First-principles data

wurtzite InN, -1.5% (10-10) biaxial strain by GFN1-xTB (tight binding) → average volume per atom 17.1 Å³/atom; vs lab value: unstrained InN (P63mc): volume 15.39 Å³/atom (diffraction)
Sr2TiSnO6 in I4/m by B3LYP → calculated electronic band gap 4.66 eV
zinc-blende AlP in F-43m, -2.4% (110) biaxial strain by TPSS → calculated minimum direct band gap 3.418 eV; vs lab value: unstrained AlP (F-43m): smallest direct gap 3.55 eV (300 K)
BaSrTi2O6 in Cm by DFT (PBEsol) → unit cell dimension a 5.592 Å, b-axis lattice constant 5.583 Å, lattice constant c 7.893 Å, theoretical density 5.615 g/cm^3, mean distance to the closest neighbouring atom 2.058 Å, β (conventional cell) 90.13 degrees
W3C in Pnma, -2.4% (010) biaxial strain by DFT (r2SCAN) → d_max from W to its first coordination shell 2.200 Å, out-of-plane strain ε⊥ for the (010) orientation 2.608 %
PtNi2GeSi2 in Pm, lattice fixed to that of CoNi2GeSi2 by DFT (PBEsol) → mean distance to the closest neighbouring atom 2.323 Å, mean radius of the first coordination shell around the platinum site 2.515 Å
ordered Cd0.5Zn0.5S in P3m1, -1.2% uniaxial strain parallel to [0001] by DFT (LDA) → strain energy 0.899 meV/atom, uniaxial stress σ (positive in tension) -1.138 GPa
Hf2Au in I4/mmm by DFT (r2SCAN) → average volume per atom 20.2 Å³/atom; vs lab value: volume 20.19 Å³/atom (diffraction)
zinc-blende GaP by GFN1-xTB (tight binding) (remark: without LO-TO splitting) → highest Γ-point phonon frequency 300 cm^-1; vs lab value: highest zone-centre phonon 365 cm⁻¹ (zincblende, quoted experimental phonon frequency)
Ca4Nb2O9 in P-3m1 by SevenNet-l3i5 (machine-learned potential) → lowest ω_opt(Γ) (< 0 if imaginary) -214.9 cm^-1
SnPbTi2O6 in P4mm by DFT (PBEsol) (remark: doubtful) → electron band mass 1.06 mₑ
Ag2CuSn in P-6m2 by DFT (PBE) (remark: doubtful) → Fermi-surface average of vF 10.60 10⁵ m/s
PbZrO3 in Pm-3m, 5 GPa by DFT (PBEsol) → G_Hill 88.47 GPa, Young's modulus E in the Hill approximation 229.9 GPa, C11 368.0 GPa, C12 102.8 GPa, C44 67.11 GPa; vs lab value: PbZrO3 (cubic perovskite, Pm-3m) at ambient pressure: C11 180 GPa (single crystal, paraelectric phase, just above Tc, slightly clamped, Brillouin light scattering), C44 62.6 GPa (single crystal, paraelectric phase, close to the antiferroelectric transition temperature, Brillouin light scattering)
HfGeO4 in I41/a, 10 GPa by DFT (r2SCAN) → electron band mass 0.81 mₑ
huanzalaite (MgWO4) by DFT (PBEsol) → electron band mass 2.27 mₑ
B5P3As2 in R3m, -1.5% uniaxial strain along [0001] by DFT (PBEsol) → unit cell dimension a 3.276 Å, lattice constant c 39.46 Å, theoretical density 4.032 g/cm^3, mean distance to the closest neighbouring atom 1.960 Å, smallest first-neighbour distance of phosphorus 1.925 Å, d_max from P to its first coordination shell 1.990 Å
Al3B3N4Sb2 in Cm by vdW-DF-C09 → ΔHf -0.49 eV/atom
SiO2 in Fd-3m, at 1.5 GPa by GLLB-SC → calculated minimum direct band gap 10.04 eV; vs lab value: SiO2 (P42/mnm) at ambient pressure: optical gap 8.75 eV (single crystal, 290 K, optical absorption threshold)
Ni3Ag3Sn2 in P4mm, 6 GPa by DFT (PBEsol) → N(E) within ~0.2 eV of EF 0.552 states/eV per atom
ordered Hf0.5Zr0.5Cl4 in P2 by optB88-vdW (remark: doubtful) → hole effective mass (harmonic mean over directions) 1.797 mₑ
AlVO4 in P-421m by DFT (PBEsol) → average volume per atom 9.7 Å³/atom
SrZn2PAs in P4mm by DFT (PBEsol) → ΔHf -0.56 eV/atom
Sr2Hg4CdSn in R-3m by DFT (PBEsol) → average volume per atom 25.5 Å³/atom
ZrNbC2 in R-3m by MACE-MPA-0 (machine-learned potential) → average volume per atom 12.2 Å³/atom
MgAl2S2Se2 in R-3m, -2.4% biaxial (0001) strain at constant perpendicular cell length by SCAN → hole effective mass (harmonic mean over directions) 0.920 mₑ
MgPb4SSe4 in I4mm, +0.8% (110) biaxial strain by DFT (PBE) → electron band mass 0.26 mₑ
tetragonal SiS2 in I-42d by GW (G₀W₀@PBE) → calculated electronic band gap 4.31 eV
Hf3ZrS5Se3 in Cm, +1% (100) biaxial strain by r²SCAN+D3(BJ) → hole effective mass (harmonic mean over directions) 0.443 mₑ, strain energy 2.301 meV/atom, average in-plane stress (σxx + σyy)/2 (tensile > 0) 1.550 GPa
Sc2InAlO6 in R3, -2% (0001) biaxial strain by DFT (LDA) → electron band mass 0.56 mₑ
Ba2HfZrO6 in P4/mmm, under uniaxial strain of +4.5% in the [100] direction, other dimensions fixed by PET-OMat-S (machine-learned potential) → strain energy 24.34 meV/atom, uniaxial stress σ (positive in tension) 11.06 GPa
NaLaW2O8 in I-4 by DFT (PBE) (remark: doubtful) → hole effective mass (harmonic mean over directions) 2.555 mₑ
ordered W0.75Mo0.25O3 in I4mm by DFT (LDA) → unit cell dimension a 7.495 Å, lattice constant c 7.776 Å, theoretical density 6.382 g/cm^3, mean distance to the closest neighbouring atom 1.823 Å